With HSE, we obtain for monoclinic BaCaAl<sub>4</sub>O<sub>8</sub> (space group Pm) (biaxially strained by -2.25% in the (100) plane, cell otherwise fixed) an absorption edge at α = 10 μm⁻¹ of 7.218 eV, an optical reflectivity at a wavelength of 589 nm of 7.333 %, a n(589 nm) of 1.743, a k (589 nm) of 0.000, a n(193 nm) of 1.982 and a k (193 nm) of 0.021. Calculations on tetragonal dimolybdenum boride (space group I4/mcm) ((001)-plane biaxial strain: +0.5%) with r²SCAN yield an electronic DOS in a window of about ±0.2 eV centered on the Fermi energy of 0.662 states/eV per atom, a strain-induced change in total energy of 1.014 meV per atom and an avg. in-plane stress (+ = tension) of 2.559 GPa. With GGA-PBEsol, we obtain for cubic thallium manganese fluoride (TlMnF<sub>3</sub>) (space group Pm-3m) (uniaxial [001] strain of +2%) a cell volume per atom of 15.0 Å³/atom. Calculations on cubic TbAuCu<sub>4</sub> (space group F-43m) with GGA-PBEsol yield a cell volume per atom of 14.3 Å³/atom. Calculations on distorted-rutile niobium dioxide (space group I4<sub>1</sub>/a) ((001)-plane biaxial strain: +0.5%) with HSE yield a calculated band gap of 1.41 eV. As measured, unstrained NbO2 (I41/a) has a band gap of 0.88 eV. With r²SCAN, we obtain for tetragonal ZrNi<sub>8</sub> (space group I4/mmm) a ΔH<sub>f</sub> of -0.13 eV atom⁻¹. With LDA, we obtain for cubic NiRhPdGa (space group F-43m) ((001)-plane biaxial strain: -2%) a cell volume per atom of 12.6 Å³/atom. With r2SCAN+rVV10, we obtain for monoclinic FePTe<sub>4</sub> (space group C2/m) a ΔH<sub>f</sub> of 0.09 eV atom⁻¹. Calculations on rhombohedral Sc<sub>3</sub>IrO (space group R-3c) with r²SCAN yield a cell volume per atom of 16.2 Å³/atom. With GGA-PBEsol, we obtain for Sc5Bi4S (space group I4/mmm) a cell volume per atom of 24.5 Å³/atom. Calculations on tetragonal MgBeSi<sub>2</sub>As<sub>4</sub> (space group I-4) with GGA-PBEsol yield a cell volume per atom of 21.1 Å³/atom. Calculations on hexagonal hafnium mononitride (HfN) (space group P6<sub>3</sub>/mmc) (uniaxial [0001] strain of -2.25%, laterally clamped) with HISS yield a calculated band gap of 0.00 eV. In experiments on unstrained HfN (Fm-3m), the band gap is 0 eV (a metal, no gap). Calculations on BaLaPd2P2 (space group P-3m1) (-2.4% biaxial strain in the (0001) plane) with vdW-DF-cx yield an electronic DOS in a window of about ±0.2 eV centered on the Fermi energy of 0.275 states/eV per atom. Calculations on orthorhombic PbZnSe<sub>2</sub> (space group Pmmn) with rev-vdW-DF2 yield a G<sub>Hill</sub> of 13.70 GPa, a VRH-averaged elastic modulus E of 35.40 GPa and a Poisson's ratio (Hill) of 0.292. With AM05, we obtain for Ag (space group Im-3m) (at 2.5 GPa) a cell volume per atom of 16.6 Å³/atom. Measurements on Ag (Fm-3m) at ambient pressure find a volume of 16.87 Å³/atom (diffraction). Calculations on orthorhombic RbAlS<sub>2</sub> (space group Ama2) with GGA-PBEsol yield a wavenumber of the lowest-lying optical phonon at the Brillouin zone centre (negative if imaginary) of 29.03 cm-1, an absorption edge at α = 10 μm⁻¹ of 4.375 eV, an optical reflectivity at a wavelength of 589 nm of 11.72 %, a n(589 nm) of 2.041, a k (589 nm) of 0.000 and a n(193 nm) of 2.476. With r²SCAN, we obtain for trigonal Ti<sub>6</sub>O (space group P-31m) an electronic DOS in a window of about ±0.2 eV centered on the Fermi energy of 0.684 states/eV per atom. Calculations on monoclinic germanium(IV) bromide (GeBr<sub>4</sub>) (space group C2/c) (at 8 gigapascals) with PET-OMat-S+D3(BJ) (machine-learned potential) yield a cell volume per atom of 24.2 Å³/atom. In the lab, GeBr4 (P21/c) at ambient pressure shows a volume of 34.68 Å³/atom (93 K, diffraction). With HSE12s, we obtain for monoclinic C<sub>6</sub>H<sub>9</sub>N<sub>3</sub>Se<sub>2</sub> (space group P2<sub>1</sub>) a calculated min. direct gap of 1.793 eV and a hole eff. mass (directional harmonic avg.) of 1.485 m_e. With r2SCAN+D3(BJ), we obtain for 1T-VS2 (space group P-3m1) (at 6 GPa) an electronic DOS in a window of about ±0.2 eV centered on the Fermi energy of 0.665 states/eV per atom and an avg. Fermi velocity v<sub>F</sub> of 3.514 10⁵ m/s. Calculations on monoclinic MnFe<sub>2</sub>Ni<sub>8</sub> (space group C2/m) with PET-OMat-S (machine-learned potential) yield a wavenumber of the lowest-lying optical phonon at the Brillouin zone centre (negative if imaginary) of 139.3 cm-1. Calculations on tetragonal Ba<sub>4</sub>MgO<sub>5</sub> (space group I4/m) with GGA-PBEsol yield a ΔH<sub>f</sub> of -2.46 eV atom⁻¹. With r²SCAN, we obtain for trigonal Ag<sub>2</sub>CuIn (space group P3m1) an a of 2.981 Å, a lattice constant c of 9.077 Å, a ρ of 9.369 g/cm^3, a mean nearest-neighbour (NN) spacing of 2.764 Å, a minimum first-shell coordination distance d<sub>min</sub> of In of 2.778 Å and a longest center-to-vertex distance in the In coordination polyhedron of 3.031 Å. With PET-OMat-S (machine-learned potential), we obtain for tetragonal Li<sub>8</sub>Cu (space group I4/mmm) ((100)-plane biaxial strain: +1%) a strain-induced change in total energy of 0.348 meV per atom and an avg. in-plane stress (+ = tension) of 0.327 GPa. Calculations on orthorhombic Zr<sub>3</sub>CuN (space group Cmcm) with BEEF-vdW yield an electronic DOS in a window of about ±0.2 eV centered on the Fermi energy of 0.715 states/eV per atom. Calculations on trigonal PdNi<sub>2</sub> (space group P-3m1) ((0001)-plane biaxial strain: -0.75%) with PBEsol+DMFT yield a largest long-lived d-shell local moment in the paramagnetic state of 0.469 μB, a maximum short-time (τ = 0) d-shell moment of 1.050 μB and a quasiparticle mass enhancement of 2.682. Calculations on orthorhombic C<sub>2</sub>H<sub>2</sub>N<sub>2</sub>O (space group Pnma) (at 3 gigapascals) with rVV10 yield a calculated min. direct gap of 3.571 eV. With GGA-PBEsol, we obtain for rhombohedral CdMn<sub>3</sub>Se<sub>2</sub>Te<sub>2</sub> (space group R3m) (at 1.5 gigapascals) (remark: not the ground state) an electronic DOS in a window of about ±0.2 eV centered on the Fermi energy of 0.418 states/eV per atom, a spin polarization around the Fermi energy of -48.50 % and a largest local magnetic moment (spin contribution) of 4.302 μB. Calculations on rhombohedral ZrTiSnS<sub>6</sub> (space group R3) ((0001)-plane biaxial strain: +2%) with HSE06+D3 yield a strain perpendicular to the (0001) plane of -0.985 %. Calculations on trigonal indium selenide bromide (InSeBr) (space group P3m1) with PET-OMat-S+D3(BJ) (machine-learned potential) yield a cell volume per atom of 28.0 Å³/atom. With GGA-PBEsol, we obtain for Sr2GaP2O8F2 (space group P21/c) (+1.5% biaxial strain in the (001) plane) a cell volume per atom of 13.0 Å³/atom. Calculations on GeSi5 (space group P2/c) (+2% biaxial strain in the (001) plane) with MACE-MPA-0 (machine-learned potential) yield a cell volume per atom of 21.3 Å³/atom.